DFT results

Formula & Symmetry & System & experiment & Method & Remark & Result \\
\hline
ordered Ge$_{0.25}$Sn$_{0.75}$ & C2/m & at a pressure of 2 GPa & - & LAK & - & density of states within about 0.2 eV of the Fermi level 0.029 states/eV per atom \\
Au2ClI & P4mm & - & - & PBEsol0 & doubtful: the run may have ended in a false, metastable or unconverged electronic or spin state & theoretical band gap 0.00 eV \\
WSiC2 & P3m1 & - & - & r²SCAN & - & bulk modulus 245 GPa \\
ScSn$_{3}$Si$_{4}$ & Pm-3m & - & - & PW91 & - & density of states within about 0.2 eV of the Fermi level 0.613 states/eV per atom \\
H$_{4}$MgZnO$_{4}$ & C2/m & - & - & HSE06@PBE & - & theoretical smallest direct gap 5.370 eV \\
Zn$_{2}$GaIn$_{3}$O$_{8}$ & R-3m & - & - & MACE-MPA-0 (machine-learned potential) & - & shear modulus (Hill average) 59.02 GPa; Young's modulus (Hill average) 155.0 GPa; elastic constant C11 222.0 GPa; elastic constant C12 98.86 GPa; elastic constant C13 91.42 GPa; elastic constant C33 239.6 GPa \\
MoH & P42/mmc & on the lattice of TiH & - & revTPSS & - & density of states within about 0.2 eV of the Fermi level 0.682 states/eV per atom; mean Fermi velocity 4.295 10⁵ m/s \\
InAlB$_{2}$N$_{4}$ & P3m1 & - & - & SevenNet-0 (machine-learned potential) & - & shear modulus (Hill average) 37.85 GPa; Young's modulus (Hill average) 106.0 GPa; elastic constant C11 202.6 GPa; elastic constant C12 169.9 GPa; elastic constant C13 101.7 GPa; elastic constant C33 504.3 GPa \\
Li$_{7}$TaO$_{6}$ & R3 & - & - & GGA-PBEsol & doubtful: the differences between the cells may be largely numerical noise or rounding & mean electron mass 2.32 electron masses \\
HfZrSe$_{3}$Te & P3m1 & biaxial ε$_{∥}$ = +1%, (0001) plane & - & r2SCAN+rVV10 & - & density of states within about 0.2 eV of the Fermi level 0.113 states/eV per atom \\
cubic calcium zirconium trioxide & - & at a pressure of 1.5 GPa & - & HSE06@PBE & - & theoretical smallest direct gap 5.661 eV \\
MnVAsSb & P3m1 & at a pressure of 2 GPa & - & GGA-PBEsol & - & lattice constant a 3.607 Å; lattice constant c 5.928 Å; density 7.522 g/cm³; mean distance to the nearest neighbour 2.502 Å; shortest distance from Sb to its first shell of neighbours 2.603 Å; longest distance from Sb to its first shell of neighbours 2.676 Å \\
hcp elemental magnesium & - & uniaxial [11-20] strain of +2.25% & unstrained Mg (P63/mmc): volume = 23.79 Å³/atom (diffraction) & LAK & - & volume 22.3 Å³ per atom \\
Cd$_{2}$AsI & R3m & - & - & PBEsol+D3 & - & volume 31.2 Å³ per atom \\
GaBAsSb & R3m & - & - & PET-OMAD-S (machine-learned potential) & - & bulk modulus 79 GPa \\
Li$_{4}$PH & I4$_{1}$/a & - & - & GGA-PBEsol & - & mean electron mass 0.33 electron masses \\
Co$_{2}$Ni & Cm & - & - & EAM (force field) & - & shear modulus (Hill average) 50.05 GPa; Young's modulus (Hill average) 138.1 GPa; Poisson's ratio (Hill average) 0.380; longitudinal speed of sound in a polycrystal 5.498 km/s; transverse speed of sound in a polycrystal 2.423 km/s; elastic Debye temperature 361.1 K \\
beta-MoSi2 & P6222 & - & - & GGA-PBE & - & elastic constant C44 141.9 GPa \\
MnCoP & Pnma & - & saturation moment per atom = 1 μB (approximate) & GGA-PBE & - & net moment 0.99 μB per atom \\
CoTe & P63/mmc & +1.5% biaxial strain in the (0001) plane, other dimensions held & - & MACE-MPA-0 (machine-learned potential) & - & lowest optical phonon at the zone centre (negative if imaginary) 61.01 cm⁻¹ \\
Mn$_{2}$CoNi & Pmmm & biaxial ε$_{∥}$ = +1.2%, (010) plane & - & GGA-PBE & doubtful & net moment 0.15 μB per atom \\
NiAs-type molybdenum mononitride & P6$_{3}$/mmc & biaxial ε$_{∥}$ = +3%, (0001) plane & - & GGA-PBE & - & density of states within about 0.2 eV of the Fermi level 0.505 states/eV per atom; mean Fermi velocity 6.409 10⁵ m/s; energy relative to the unstrained cell 33.64 meV/atom; mean in-plane stress, positive in tension 16.79 GPa \\
MgSnO$_{2}$ & P4mm & - & - & vdW-DF & - & volume 20.1 Å³ per atom \\
ordered GaTe$_{0.5}$Se$_{0.5}$ & - & ultrathin sheet & - & vdW-DF-cx & - & theoretical band gap 1.35 eV \\